First-principles data

compound	symmetry	system	measured	theory	remark	result
InRbBr$_{3}$	Imm2, No. 44	-	-	r2SCAN	-	direction-averaged optical dielectric constant 2.878; long-wavelength refractive index n$_{∞}$ averaged over polarisation directions 1.696
Pd$_{4}$Li$_{4}$Ge	I4/mmm, No. 139	-	-	r2SCAN+rVV10	-	density of states within about 0.2 eV of the Fermi energy 0.420 states/eV per atom
GaCoLa$_{2}$	R3m, No. 160	-	-	PBEsol	-	average electron speed at the Fermi level 2.202 10⁵ m/s; G$_{Hill}$ 15.89 GPa; Hill-averaged Young's modulus 41.67 GPa; elastic stiffness coefficient c$_{11}$ 85.31 GPa; elastic stiffness coefficient c$_{12}$ 60.85 GPa; elastic stiffness coefficient c$_{13}$ 28.15 GPa
GaBiTeO$_{6}$	P312, No. 149	-	band gap = 3.49 eV (298 K, UV-vis diffuse reflectance)	HSE06	-	calculated E$_{g}$^dir 3.726 eV
Sn$_{2}$ZrS$_{5}$Se	P3m1, No. 156	(0001)-plane biaxial strain: -0.8%	-	HSE06+D3(BJ)	without LO-TO splitting	maximum zone-center phonon frequency (no LO-TO splitting) 377 1/cm
BiSbSe$_{2}$Te	P2$_{1}$/m, No. 11	at p = 3 GPa	-	r2SCAN+rVV10	-	average volume per atom 28.0 Å3/atom
AlGa$_{2}$BP$_{4}$	Amm2, No. 38	-4.5% [010] uniaxial strain, lateral dimensions fixed	-	HSE06	-	calculated energy band gap 1.36 eV
2H-tin(IV) sulfide	-	(10$\bar{1}$0)-plane biaxial strain: -1.6%	unstrained SnS2 (P-3m1): band gap = 2.31 eV	r2SCAN+rVV10	-	calculated energy band gap 1.62 eV
CaNiAuSi2	I-4m2	-	-	HSE06	-	average volume per atom 17.0 Å3/atom
ordered HgS$_{0.5}$Se$_{0.5}$	Pmm2, No. 25	-	-	Stillinger-Weber (force field)	-	average volume per atom 26.6 Å3/atom
Ca$_{2}$SrSSe$_{2}$	Immm, No. 71	(001)-plane biaxial strain: -2.4%	-	GW (G0W0 from r2SCAN)	-	calculated energy band gap 3.55 eV
AlWTi	I4mm, No. 107	-	-	vdW-DF2	-	average volume per atom 16.9 Å3/atom
Rb$_{2}$SeCl$_{4}$IBr	I4mm, No. 107	-	-	PBEsol	doubtful: the cell and its end members may not have kept one structure	excess enthalpy over a mechanical mixture of I4/mmm Rb$_{2}$SeCl$_{4}$Br$_{2}$ and I4/mmm Rb$_{2}$SeCl$_{4}$I$_{2}$ 3.978 meV/atom
Mo$_{3}$Ta$_{5}$	P4/mmm, No. 123	-	-	vdW-DF2	-	average volume per atom 18.1 Å3/atom
PdLa$_{3}$Ba	I4mm, No. 107	-	-	r2SCAN	-	average volume per atom 39.6 Å3/atom
ordered Cs$_{0.5}$Rb$_{0.5}$Te	Pmc2$_{1}$, No. 26	(001)-plane biaxial strain: +1%	-	HSE06	without LO-TO splitting	maximum zone-center phonon frequency (no LO-TO splitting) 177 1/cm
chalcopyrite zinc silicon arsenide	-	-	band gap = 1.7 eV (chalcopyrite, 298 K)	HSE06	-	calculated energy band gap 1.80 eV
beryllium selenide	P$\bar{3}$m1, No. 164	-	BeSe (zincblende, F-43m): smallest direct gap = 5.5 eV (direct gap at zone centre)	rev-vdW-DF2	-	calculated E$_{g}$^dir 4.093 eV
Cd2HgBeS4	Pmm2	-	-	PET-OMat-S (machine-learned potential)	-	average volume per atom 22.8 Å3/atom
ZnTa	P4/mmm, No. 123	-	-	PET-MAD-S 1.6 (machine-learned potential)	-	elastic stiffness coefficient c$_{11}$ 229.5 GPa; elastic stiffness coefficient c$_{12}$ 100.9 GPa; elastic stiffness coefficient c$_{13}$ 149.6 GPa; elastic stiffness coefficient c$_{33}$ 201.9 GPa; elastic stiffness coefficient c$_{44}$ 123.5 GPa
ordered Cd$_{0.6}$Zn$_{0.4}$Te	R3m, No. 160	-	-	r2SCAN	-	unit-cell parameter a 4.502 Å; c 55.58 Å; mass density 5.647 g/cc; average nearest-neighbor distance 2.734 Å
ordered ScZn$_{0.75}$Mg$_{0.25}$	R$\bar{3}$m, No. 166	-	-	r2SCAN	-	basal-plane resistivity due to electron-phonon scattering at 300 K 34.41 μΩ-cm; phonon contribution to the c-axis resistivity at 300 K 32.45 μΩ-cm; electron-phonon coupling parameter 0.290; electronic mean free path ℓ at 300 K 5.137 nm
BiSbTe$_{5}$	Cm, No. 8	[010] axis strained uniaxially by -3%	-	HSE06+D3(BJ)	-	calculated E$_{g}$^dir 1.067 eV
Al$_{2}$B$_{4}$N$_{3}$P$_{3}$	C222, No. 21	-	-	MN12-SX	-	calculated energy band gap 1.15 eV
scheelite strontium tungstate	-	+1.5% [110] uniaxial strain, lateral dimensions fixed	unstrained SrWO4 (scheelite, I41/a): refractive index = 1.9157 (single crystal, at 435.8 nm, along c, minimum deviation prism)	SOGGA	-	direction-averaged optical dielectric constant 3.538; long-wavelength refractive index n$_{∞}$ averaged over polarisation directions 1.881
ScIrSi	P-62m	-	-	SevenNet-l3i5 (machine-learned potential)	-	formation energy -1.14 eV per atom
ordered In$_{2}$S$_{0.5}$Se$_{0.5}$	C2/m, No. 12	+2% (001) biaxial strain, out-of-plane dimension fixed	-	PBEsol	-	density of states within about 0.2 eV of the Fermi energy 0.306 states/eV per atom; elastic strain energy 4.312 meV/atom; direction-averaged in-plane stress σ$_{ip}$ (positive for tension) 1.319 GPa
LuTaO4	Cmcm	-	-	r2SCAN+D3(BJ)-ATM	without LO-TO splitting	maximum zone-center phonon frequency (no LO-TO splitting) 917 1/cm
Sn$_{8}$Mg	I4/mmm, No. 139	constrained to the MgIn$_{8}$ lattice	-	WC	-	calculated energy band gap 0.00 eV
YLaSe$_{4}$	C2/m, No. 12	-	-	HISS	-	B$_{0}$ 61 GPa
AuBe5-type Cu$_{5}$Zr	-	-	-	r2SCAN	-	calculated energy band gap 0.00 eV
Ti3Ir2PtAl3	P-62m	-	-	BLYP	-	formation energy -0.96 eV per atom